crystal & space group & case & method & remark & result & measured \\
\hline
NiPtAl & No. 62 & - & EAM (force field) & doubtful: it relaxed to a cell whose proportions differ from the given one's by over 8% & shear sound speed (polycrystalline) 2.029 km/s; Debye temperature Θ$_D$ from the average sound velocity 284.7 K & - \\
AlB$_2$P$_3$ & No. 156 & Si on the P site (site 4 of 6), 1 in 18 & DFT-PBEsol & - & energy of substitution 1.56 eV & - \\
Li$_8$Rh$_4$AlGa$_3$ & No. 215 & Cd on the Ga site, 1 in 6 & DFT-r2SCAN & - & N(E) within ~0.4 eV of E$_F$ 0.311 states/eV per atom & - \\
VFe$_2$Pt$_2$ & - & (001) slab, about 8 Å thick ({110} on the underlying tetragonal axes) & DFT-PBEsol & doubtful & vacuum work function 4.81 eV & - \\
MnAl6 & Cmcm & In substituting for Al (site 1 of 3), 1 in 24 & TM & - & N(E) within ~0.4 eV of E$_F$ 0.349 states/eV per atom & - \\
CsAuTe (001) surface & No. 51 & 7.3 Å film & EV93 & - & IP 2.97 eV & - \\
Pb$_2$AlNbO$_6$ & No. 225 & Bi on the Pb site, 1 in 8 & DD-RSH-CAM & - & calculated maximum bandgap in the neighbourhood of the Fermi energy 2.015 eV; calculated energy gap between occupied and unoccupied states 1.704 eV; total magnetic moment per cell 1 μB; largest local magnetic moment (spin contribution) 0.497 μB & - \\
CsLaSTe (11$\bar{2}$0) surface & No. 160 & 4.5 Å film & DFT-r2SCAN & - & calculated E$_g$ 2.92 eV & - \\
ZrNbV$_2$Ge$_2$ & No. 99 & Cr on the Nb site, 1 in 4 & PET-OMat-S (machine-learned potential) & - & energy of substitution 1.62 eV & - \\
Ti$_3$Nb$_3$GeSi$_2$ & - & (10$\bar{1}$0) slab, about 12 Å thick (on the ordered crystal's own axes), with Pt for the outermost Si & DFT-HSE06 & - & vacuum work function 4.20 eV & - \\
Ga$_3$Al$_3$NAs$_5$ & No. 6 & neutral Al-site vacancy (next to 2 N), 24-atom cell, from the pure elements & DFT-r2SCAN & - & E$_f$ 3.25 eV & - \\
MnIn$_2$SnO$_6$ & No. 148 & neutral In-site vacancy, 30-atom cell & N12 & not the ground state & N(E) within ~0.4 eV of E$_F$ 0.073 states/eV per atom; spin polarization near the Fermi level 85.66 %; total magnetic moment per cell 12 μB; largest local magnetic moment (spin contribution) 4.460 μB & - \\
ScAgSnS$_3$ & No. 63 & - & GAM & doubtful: it includes the strain energy of another functional's geometry & ΔH$_f$ -0.67 eV atom⁻¹ & - \\
Ba$_2$Sr$_2$PBr$_5$ & No. 71 & - & DFT-r2SCAN & doubtful: two programs disagree under PBEsol & average volume per atom 36.3 Å3/atom & - \\
TaIr$_2$Cu & No. 123 & - & HISS & - & N(E) within ~0.4 eV of E$_F$ 0.170 states/eV per atom & - \\
ilmenite-type NaMnCl$_3$ & - & neutral Na-site vacancy, 30-atom cell, from the pure elements & AM05 & doubtful: it includes the strain energy of another functional's geometry & E$_f$ 3.23 eV & - \\
anti-Ruddlesden-Popper Na$_4$OI$_2$ (100) surface & - & 6.9 Å film & DFT-HSE06 & - & mean NN distance 2.558 Å; slab thickness between the outermost nuclei 4.795 Å; minimum distance between any two atoms 2.243 Å & - \\
CoNi$_2$Ga$_3$ & No. 123 & - & r²SCAN+rVV10 & doubtful: it includes the strain energy of another functional's geometry & ΔH$_f$ -0.31 eV atom⁻¹ & - \\
Cu$_2$SiSe$_3$ & No. 44 & - & DFT-PBEsol & - & N(E) within ~0.4 eV of E$_F$ 0.149 states/eV per atom & - \\
Mg5Ni & P-62m & Ca substituting for Mg (next to 10 Mg and 2 Ni), 1 in 30 & DFT-PBEsol & - & energy of substitution 0.47 eV & - \\
HfTiNi$_2$Ge$_4$ & No. 99 & Zr on the Hf site, 1 in 4 & r²SCAN+SOC & doubtful: it includes the strain energy of another functional's geometry & energy of substitution -0.33 eV & - \\
ScCuSnSe$_2$Te & No. 63 & Tl on the Sn site, 1 in 6 & PET-OMAD-S (machine-learned potential) & - & energy of substitution -0.13 eV & - \\
CuCd$_2$GaS$_4$ & No. 8 & - & HSE03 & - & calculated E$_g$ 0.95 eV & - \\
ZrPd$_2$In (110) surface & No. 225 & 4.6 Å film & PET-OMAD-S (machine-learned potential) & - & surface energy 1.34 J/m2 & - \\
Ti$_3$In & No. 223 & neutral Ti on the In site, 32-atom cell & DFT-HSE06 & - & N(E) within ~0.4 eV of E$_F$ 0.851 states/eV per atom & - \\
In$_3$GaAsSb$_3$ & No. 160 & Si on the In site (next to 3 As and 1 Sb), 1 in 12 & DFT (LDA) & doubtful: it includes the strain energy of another functional's geometry & energy of substitution 1.26 eV & - \\
TiAl3Ir4Co16 & P-43m & - & DFT-r2SCAN & doubtful & magnetic moment 1.25 μ_B/atom & - \\
Au$_2$Ag$_3$In$_2$ & No. 12 & Pd on the Ag site (next to 5 Ag, 4 Au and 3 In), 1 in 12 & DFT-PBEsol & - & energy of substitution -0.51 eV & - \\
Sc$_5$FeZn$_4$ (110) surface & No. 123 & 4.6 Å film & HSE12 & - & calculated E$_g$ 0.00 eV & - \\
MgLaPt$_4$Al$_2$ & No. 166 & - & r²SCAN+rVV10 & - & average volume per atom 17.7 Å3/atom & - \\
Ca3Cu2Zn2Sb4 & P-3m1 & Cd substituting for Zn, 1 in 6 & DFT-r2SCAN & - & energy of substitution 0.07 eV & - \\
BaIn$_2$O$_4$ & No. 11 & - & DFT-r2SCAN & - & calculated E$_g$ 2.77 eV & BaIn2O4 (monoclinic, P21/c): band gap 2.8 eV (powder, diffuse reflectance) \\